Simulation summary

r²SCAN predicts that SrPdZn4 (F-43m) has a formation energy of -0.3 eV/atom.
PET-OMAD-S+D3(BJ) (machine-learned potential) predicts that Ga2Te3 (C2/m) has a highest Γ-point phonon frequency of the simulation cell of 246.5 1/cm.
GGA-PBEsol gives AgInTe2 (R3m) a polycrystalline longitudinal sound velocity of 3.080 km/s, a speed of sound (shear waves, polycrystal) of 1.329 km/s and a ΘD (elastic) of 139.3 K. Experimentally, AgInTe2 (I-42d) has a Debye temperature of 155.9 K (extrapolated to 0 K). Experimentally, AgInTe2 (diamond-like, I-42d) has a longitudinal speed of sound of 3.159 km/s (ceramic, ultrasonic resonance interference) and a transverse speed of sound of 1.516 km/s (ceramic, ultrasonic resonance interference).
GGA-PBEsol predicts that Pt2PdAu3 (P-3m1) has an electronic density of states near the Fermi level (within about 0.4 eV) of 0.706 states/eV per atom, a shear modulus (VRH average) of 48.36 GPa, a Young's modulus E in the Hill approximation of 135.0 GPa, a C11 of 319.2 GPa, a C12 of 177.7 GPa and a C13 of 164.7 GPa.
GGA-PBEsol gives ordered Sc0.5Al0.5N (R-3m) (pressure: 4 GPa) a calculated lowest direct bandgap of 2.505 eV.
DD-r2SCANH+SOC predicts that InBiS3 (Cmc21) has a calculated lowest direct bandgap of 2.213 eV. Experiment gives InBiS3 (Pnma) a band gap of 1.3 eV (film, 500 nm, optical absorption).
r2SCAN+SOC gives Cs2SnCd2Te4 (C2/m) a volume per atom of 39 Å³/atom.
GGA-PBEsol predicts that KLiCdO2 (C2/m) has an electron effective mass of 0.37 m₀.
DFT-LDA gives RbCO3 (R-3c) (-3.6% biaxial strain in the (11-20) plane) (remark: doubtful: the result may have an error that comes from the set-up or the analysis; without LO-TO splitting) an ω_max(Γ) of 1468 1/cm.
MACE-MPA-0 (machine-learned potential) predicts that SrTiO3 (R-3) has a formation energy of -3.2 eV/atom. When SrTiO3 (Pm-3m) is measured, the formation enthalpy is -1672.4 kJ/mol (298 K).
DD-RSH-CAM gives Ba5SSe4 (Immm) (+2.4% uniaxial strain along [010], other dimensions held) a calculated lowest direct bandgap of 3.639 eV.
GGA-PBEsol gives Be2Zn2STe3 (P-4m2) (remark: doubtful) a relative permittivity εr (electronic contribution, averaged over directions) of 7.997 and a zero-frequency electronic refractive index (directional average) of 2.828.
HSE predicts that SrMgO2 (R-3m) has a calculated lowest direct bandgap of 5.199 eV.
PET-MAD-S 1.6 (machine-learned potential) predicts that CaLaNi2Si4 (Amm2) (pressure: 2 GPa) has a lowest q = 0 optical phonon frequency ν_opt (minus sign if imaginary) of 87.56 1/cm.
r²SCAN gives ScPd2Sb (I4/mmm) a formation energy of -0.9 eV/atom.
EAM (force field) predicts that Cu2Co2PtNi (P4/mmm) ((001) in-plane biaxial strain of -1%) (remark: without LO-TO splitting) has an ω_max(Γ) of 289 1/cm.